{"formula": "CsYTe3O8", "sg": "R-3", "xc": "SCAN", "heat of formation [eV per atom]": -1.85}
{"formula": "lutetium manganite", "sg": "P6_3cm", "xc": "r2SCAN+rVV10", "a-axis lattice constant [angstrom]": 5.983, "length of lattice vector c [angstrom]": 11.373, "experimental value": "a = 6.048, c = 11.383 Å (hexagonal, 298 K, synchrotron powder XRD)"}
{"formula": "Rb2AgVS4", "sg": "Fddd", "case": "geometry: r2SCAN-rVV10", "xc": "LAK", "calculated lowest direct bandgap [eV]": 1.80}
{"formula": "sodium sulfite", "sg": "P-3", "xc": "B3LYP", "calculated lowest direct bandgap [eV]": 7.05}
{"formula": "samarium aluminate", "sg": "Pnma", "xc": "r2SCAN+D4", "low-frequency dielectric constant": 18.9, "experimental value": "static permittivity = 19"}
{"formula": "rock-salt lithium bromide", "case": "based on the r2SCAN crystal structure", "xc": "HSE", "calculated bandgap [eV]": 6.19, "experimental value": "band gap = 7.6 eV (NaCl structure)"}
{"formula": "europium hexaboride", "sg": "Pm-3m", "xc": "HSE", "spin moment of europium [μB]": 6.87}
{"formula": "rutile manganese(II) fluoride", "sg": "P4_2/mnm", "xc": "r2SCANh", "volume [Å3/atom]": 13.0, "experimental value": "volume = 13.10 Å³/atom (diffraction)"}
{"formula": "brucite magnesium hydroxide", "xc": "rVV10", "a-axis lattice constant [angstrom]": 3.178, "length of lattice vector c [angstrom]": 4.679, "experimental value": "a = 3.13, c = 4.74 Å (brucite)"}
{"formula": "C15 HfMo2", "xc": "vdW-DF2", "magnetic moment per atom [μ_B/atom]": 0.00}
{"formula": "Ba3ThSe7", "sg": "Imm2", "xc": "optB86b-vdW", "volume [Å3/atom]": 31.2}
{"formula": "chalcopyrite silver aluminum telluride", "xc": "r2SCAN0", "a-axis lattice constant [angstrom]": 6.383, "length of lattice vector c [angstrom]": 11.979, "experimental value": "a = 6.309, c = 11.85 Å (chalcopyrite, 298 K)"}
{"formula": "gallium tribromide", "sg": "P2_1/c", "xc": "r2SCANh", "volume [Å3/atom]": 34.9, "experimental value": "volume = 32.76 Å³/atom (diffraction)"}
{"formula": "rubidium tetrachlorocuprate", "sg": "Cmce", "xc": "optB86b-vdW", "spin moment of copper [μB]": 0.43}
{"formula": "defect chalcopyrite mercury thiogallate", "sg": "I-4", "xc": "r2SCAN+D4", "a-axis lattice constant [angstrom]": 5.553, "length of lattice vector c [angstrom]": 10.199, "experimental value": "a = 5.507, c = 10.23 Å (defect chalcopyrite, 298 K)"}
{"formula": "perovskite potassium magnesium fluoride", "sg": "Pm-3m", "xc": "rev-vdW-DF2", "elastic stiffness constant C33 [GPa]": 135, "elastic stiffness constant C44 [GPa]": 46.7, "elastic stiffness constant C66 [GPa]": 46.7, "experimental value": "C44 = 49.83 GPa"}